Calculated properties

Hf2TiSiO8 (#119) by PBE+U -> average volume per atom 11.7 Å3/atom
CuAu-type GaInP2 by PET-OMAD-S (machine-learned potential) -> elastic stiffness coefficient c44 45.26 GPa, Poisson's ratio νH in the Hill approximation 0.290, empirical Vickers hardness estimate 5.215 GPa, speed of sound (longitudinal, polycrystalline) 5.087 km/s, aggregate shear-wave velocity VS 2.766 km/s, Debye temperature from elastic wave velocities 324.6 K
Mo2GeSi3 (#38), using the Ta2GeSi3 cell parameters by PW91 -> calculated VBM–CBM gap 0.00 eV
HfTaN2 (#160) by DFT-PBEsol -> enthalpy of formation -1.22 eV/atom
TiCo2Al (#123) by DFT-PBEsol -> density of states N(E) averaged over approximately EF ± 0.2 eV 0.602 states/eV per atom, avg. Fermi velocity vF 2.845 10⁵ m/s, spin polarisation of the electronic states near the Fermi level 29.19 %, largest on-site spin moment 0.472 Bohr magnetons [observed: TiCo2Al (Fm-3m): ordered moment 0.35 μB (for Co)]
CoMn3Te4 (C2/m) by DFT-PBE -> average volume per atom 21.5 Å3/atom
SnGeSi2O8 (#6), +2.4% [001] uniaxial strain by PBE0@PBE -> calculated VBM–CBM gap 4.95 eV
Na4Mg2SeS3 (#42) by DFT-PBEsol -> calculated minimum direct band gap 2.557 eV
orthorhombic ruthenium ditelluride, +1.2% [100] uniaxial strain by DFT-PBE -> average volume per atom 23.8 Å3/atom [observed: unstrained RuTe2 (Pnnm): volume 22.66 Å³/atom (diffraction)]
LaMn3As3 (P63/mmc) by DFT-PBE -> net magnetization 0.00 μ_B/atom
Zn2PBr (#156) by r2SCAN+D3(BJ) (remark: doubtful: the gap is so narrow that the bands may be inverted) -> electron effective mass 0.22 m_e
Cu2MnSnS4 (I-42m), on the lattice of Cu2MnSnSe4 by DFT-PBEsol (remark: doubtful) -> density of states N(E) averaged over approximately EF ± 0.2 eV 0.114 states/eV per atom, spin polarisation of the electronic states near the Fermi level 21.31 %